Computed values

cubic VAl12 (space group Im-3, no. 204); PET-OMat-S (machine-learned potential); energy of formation: -0.09 eV/atom
tetragonal TaRuCu2(100) surface (space group I4/mmm, no. 139), thickness t = 5.4 Å; GGA-PBEsol; density of states within about 0.2 eV of the Fermi level: 0.929 states/eV per atom
HfMoSb (space group I4/mmm), neutral Mo-on-Sb antisite, 30-atom cell; optB88-vdW; density of states within about 0.4 eV of the Fermi level: 0.480 states/eV per atom
rhombohedral ordered ZrW0.5Mo1.5 (space group R-3m, no. 166); GGA-PBEsol; volume: 17.9 Å³/atom
orthorhombic CaZn2GaAl(100) surface (space group Imm2, no. 44), thickness t = 6.1 Å; r²SCAN; work function: 3.77 eV
tetragonal ZrRh5P (space group P4/mmm, no. 123), neutral point defect V_Rh (12-fold site), periodic cell with 28 atoms; r²SCAN; density of states within about 0.4 eV of the Fermi level: 0.748 states/eV per atom
monoclinic SrTaF7 (space group P21/m, no. 11); r²SCAN; lattice constant a: 4.874 Å; lattice constant b: 7.218 Å; lattice constant c: 6.719 Å; vs measured: a = 4.875, b = 7.196, c = 6.722 Å (cell quoted from ICSD 417254, on the paper's own axes)
monoclinic Pd2InO4 (space group C2/c, no. 15), point defect Sn_In, 1 out of 4; HSE; density of states within about 0.4 eV of the Fermi level: 0.134 states/eV per atom